Calculated properties

1. BaTiOF4 (Pbcm): r²SCAN (remark: without LO-TO splitting) maximum zone-center phonon frequency (no LO-TO splitting) 858 cm⁻¹
2. Mg3Se2S (Immm): r²SCAN (remark: without LO-TO splitting) maximum zone-center phonon frequency (no LO-TO splitting) 260 cm⁻¹
3. Ga2GeO5 (Cmcm): r²SCAN (remark: without LO-TO splitting) maximum zone-center phonon frequency (no LO-TO splitting) 861 cm⁻¹
4. ZrGeSeS3 (Cmc2_1): r2SCAN+rVV10 (remark: without LO-TO splitting) maximum zone-center phonon frequency (no LO-TO splitting) 524 cm⁻¹
5. Mg2ZnF6 (P-3m1): r²SCAN (remark: without LO-TO splitting) maximum zone-center phonon frequency (no LO-TO splitting) 585 cm⁻¹
6. hexagonal LiBH4 (P6_3mc): r²SCAN (remark: has imaginary modes; without LO-TO splitting) maximum zone-center phonon frequency (no LO-TO splitting) 2559 cm⁻¹
7. TlNO2 (P3_121): r²SCAN (remark: without LO-TO splitting) maximum zone-center phonon frequency (no LO-TO splitting) 1326 cm⁻¹
8. layered perovskite Sr2VO4: r2SCAN+U (remark: without LO-TO splitting) maximum zone-center phonon frequency (no LO-TO splitting) 594 cm⁻¹; vs experimental value: highest zone-centre phonon 605 cm⁻¹ (polycrystal, 280 K, Lorentz fit to infrared reflectivity)
9. LaScF6 (Fm-3m): r²SCAN (remark: without LO-TO splitting) maximum zone-center phonon frequency (no LO-TO splitting) 593 cm⁻¹
10. SrYCuTe3 (Cmcm): r2SCAN+rVV10 (remark: without LO-TO splitting) maximum zone-center phonon frequency (no LO-TO splitting) 181 cm⁻¹
11. InAlP2Se8 (P222): r2SCAN+rVV10 (remark: without LO-TO splitting) maximum zone-center phonon frequency (no LO-TO splitting) 481 cm⁻¹
12. VRuAs (F-43m): r²SCAN (remark: without LO-TO splitting) maximum zone-center phonon frequency (no LO-TO splitting) 259 cm⁻¹
13. TlIn3F10 (Pmma): r²SCAN (remark: has imaginary modes; without LO-TO splitting) maximum zone-center phonon frequency (no LO-TO splitting) 578 cm⁻¹
14. TlIO3 (R3m): r²SCAN (remark: without LO-TO splitting) maximum zone-center phonon frequency (no LO-TO splitting) 748 cm⁻¹
15. Sr2Cu3O5 (Cmmm): r²SCAN (remark: without LO-TO splitting) maximum zone-center phonon frequency (no LO-TO splitting) 584 cm⁻¹
16. C8H16N2O8S2 (P-1): r2SCAN+rVV10 (remark: without LO-TO splitting) maximum zone-center phonon frequency (no LO-TO splitting) 3390 cm⁻¹
17. K2ScSi4O10F (I4/m): r²SCAN (remark: without LO-TO splitting) maximum zone-center phonon frequency (no LO-TO splitting) 1146 cm⁻¹
18. NaAsS2 (P2_1/c): r²SCAN (remark: without LO-TO splitting) maximum zone-center phonon frequency (no LO-TO splitting) 412 cm⁻¹
19. melilite-type Na2ZnV2O7: r²SCAN (remark: has imaginary modes; without LO-TO splitting) maximum zone-center phonon frequency (no LO-TO splitting) 942 cm⁻¹
20. MgGa2Te2Se2 (C2): r2SCAN+rVV10 (remark: without LO-TO splitting) maximum zone-center phonon frequency (no LO-TO splitting) 274 cm⁻¹
21. CdInPSe (R3m): r2SCAN+rVV10 (remark: without LO-TO splitting) maximum zone-center phonon frequency (no LO-TO splitting) 307 cm⁻¹
22. LaTeCl (P4/nmm): r2SCAN+rVV10 (remark: without LO-TO splitting) maximum zone-center phonon frequency (no LO-TO splitting) 241 cm⁻¹
23. YC2 (C2/m): r²SCAN (remark: without LO-TO splitting) maximum zone-center phonon frequency (no LO-TO splitting) 1754 cm⁻¹
24. Cs2MnTiSe4 (Fddd): r2SCAN+rVV10 (remark: without LO-TO splitting) maximum zone-center phonon frequency (no LO-TO splitting) 366 cm⁻¹
25. Na2Mn2Se3 (C2/c): r²SCAN (remark: without LO-TO splitting) maximum zone-center phonon frequency (no LO-TO splitting) 257 cm⁻¹
26. Ba8Bi4OF2 (I4/mmm): r2SCAN+rVV10 (remark: has imaginary modes; without LO-TO splitting) maximum zone-center phonon frequency (no LO-TO splitting) 265 cm⁻¹
27. SnVO(PO4) (P-1): r2SCAN+U (remark: without LO-TO splitting) maximum zone-center phonon frequency (no LO-TO splitting) 1045 cm⁻¹
28. SrGe4O9 (P321): r²SCAN (remark: without LO-TO splitting) maximum zone-center phonon frequency (no LO-TO splitting) 919 cm⁻¹
29. SrAg2GeS4 (I222): r²SCAN (remark: without LO-TO splitting) maximum zone-center phonon frequency (no LO-TO splitting) 389 cm⁻¹
30. ScRhF6 (R-3): r²SCAN (remark: without LO-TO splitting) maximum zone-center phonon frequency (no LO-TO splitting) 629 cm⁻¹
31. Cd4ZnS5 (R3m): r²SCAN (remark: without LO-TO splitting) maximum zone-center phonon frequency (no LO-TO splitting) 326 cm⁻¹
32. HgAsP (R3m): r2SCAN+rVV10 (remark: without LO-TO splitting) maximum zone-center phonon frequency (no LO-TO splitting) 427 cm⁻¹